Simulation summary

trigonal Cs2HfCl6 (caesium hafnium chloride) [No. 164]
functional: HSE06 with spin-orbit coupling
band gap with spin-orbit coupling in HSE06: 5.47 eV
spin splitting at the valence edge in HSE06: 0.000 meV
Rashba coefficient of the valence edge in HSE06: 0.00 eV Å
spin splitting at the conduction edge in HSE06: 0.000 meV
Rashba coefficient of the conduction edge in HSE06: 0.00 eV Å
valley splitting of the valence edge in HSE06: 0.000 meV
measured: Cs2HfCl6 (Fm-3m): optical gap 5.6 eV (powder, photoluminescence excitation maximum of the intrinsic 375 nm emission)

AsTe3 [R-3m]
functional: optB86b-vdW
density: 6.38 g/cm³
energy above competing phases: 30 meV/atom

ScNiAl5 [P4/mmm]
functional: DFT-PBEsol
resistivity at 300 K: 9.4 μΩ cm

TlTaBr5Cl3 [P1]
functional: DFT-HSE06
theoretical band gap: 2.82 eV

monoclinic KAlF4 (potassium aluminium tetrafluoride) [No. 14]
functional: DFT-r2SCAN
remark: without LO-TO splitting
top optical phonon: 676 cm⁻¹

ZrTiCH [P3m1]
functional: DFT-r2SCAN
density: 5.33 g/cm³
energy above competing phases: 76 meV/atom
cohesive energy: 5.85 eV/atom
states at Fermi level: 0.51 per eV per atom

Na2AgAs [Cmcm]
functional: r²SCAN+rVV10
volume: 22.3 Å³ per atom
measured: Na2AgAs (C2221): volume 22.60 Å³/atom (diffraction)

LaCuZnP2 [P3m1]
functional: DFT-HSE06
theoretical least direct gap: 1.34 eV

Ag2ZrBr6 [P-31c]
functional: DD-r²SCANH with spin-orbit coupling
theoretical band gap: 3.40 eV

tetragonal NaMgSb [No. 129]
functional: the Wannier-Mott model (on r²SCAN's masses and permittivity)
radius of the exciton by the Wannier-Mott model: 22.1 Å
binding energy of the exciton by the Wannier-Mott model: 0.043 eV

trigonal LiPd2H [No. 164]
functional: DFT-r2SCAN
energy of formation: -0.21 eV per atom

cubic Sn6SiO8 [No. 216]
functional: DFT-HSE06
energy of formation: -1.54 eV per atom

monoclinic Ag2IF·H2O [No. 4]
functional: DD-r²SCANH with spin-orbit coupling
theoretical band gap: 2.92 eV

hexagonal RbCl3 [No. 194]
functional: DFT-HSE06
theoretical least direct gap: 3.01 eV

ThGeS [I4/mmm], wavelength: 633, thickness: 10
functional: r²SCAN+rVV10
chroma C*: 1
share of sunlight that a flat surface absorbs: 52 %
transmittance of daylight through a film 10 nm thick: 40 %
width of the hyperbolic range of photon energy: 0.81 eV
contrast of the reflectance between polarisations at 633 nm: 3 points

monoclinic KGe2SbTe4 [No. 12]
functional: r²SCAN+rVV10
net moment: 0.00 μB per atom